Simulation summary

[r²SCAN] rhombohedral Ag3AuSe2 (space group R32): E_form = -0.1 eV per atom; vs experiment: Ag3AuSe2 (I4132): formation enthalpy -77 kJ/mol (at 298 K, by galvanic cell measurements)